{"compound": "rhombohedral BaBiO3", "system": "Mo(Bi) center (site 2 of 2), substitution level 1/6", "method": "HSE06 hybrid DFT", "computed widest gap near the Fermi level [eV]": 0.807, "computed gap between filled and empty levels [eV]": 0.000}
{"compound": "LaTlI", "system": "sheet", "method": "HISS", "computed widest gap near the Fermi level [eV]": 0.717, "computed gap between filled and empty levels [eV]": 0.717}
{"compound": "Cd2ZnS3", "space_group": "P63mc", "method": "r2SCAN meta-GGA", "computed widest gap near the Fermi level [eV]": 1.748, "computed gap between filled and empty levels [eV]": 1.748}
{"compound": "delafossite AgAlO2", "space_group": "R-3m", "system": "Cr substituting for Al, 1 in 16", "method": "DFT (PBEsol)", "computed widest gap near the Fermi level [eV]": 0.830, "computed gap between filled and empty levels [eV]": 0.830, "observed": "undoped AgAlO2 (R-3m): optical gap 3.6 eV (powder, diffuse reflectance)"}
{"compound": "TiVO3", "space_group": "R3c, no. 161", "system": "neutral Va(Ti) center, supercell of 40 atoms", "method": "CAM-B3LYP", "computed widest gap near the Fermi level [eV]": 3.617, "computed gap between filled and empty levels [eV]": 3.617, "net spin moment of the cell [μB]": 2, "largest spin moment on one atom [μB]": 2.388}
{"compound": "Mg2InAl3O8", "space_group": "C2/m", "system": "neutral Mg vacancy, 28-atom cell", "method": "HSE06 hybrid DFT", "computed widest gap near the Fermi level [eV]": 2.787, "computed gap between filled and empty levels [eV]": 1.501, "net spin moment of the cell [μB]": 2, "largest spin moment on one atom [μB]": 0.486}
{"compound": "Pb3O4", "space_group": "P42/mbc", "system": "Mn substituting for Pb (3-fold site), 1 in 12", "method": "HSE06 hybrid DFT", "remark": "doubtful: the moment doesn't fit the electron count, so bands are partly filled on this k-mesh", "computed widest gap near the Fermi level [eV]": 1.766, "computed gap between filled and empty levels [eV]": 0.000, "net spin moment of the cell [μB]": 3.999, "largest spin moment on one atom [μB]": 3.669, "observed": "undoped Pb3O4 (red lead, P42/mbc): band gap 2.14 eV"}
{"compound": "Hf2TiVO8", "space_group": "Pmmm, no. 47", "method": "HSE06 hybrid DFT", "remark": "doubtful", "computed widest gap near the Fermi level [eV]": 2.477}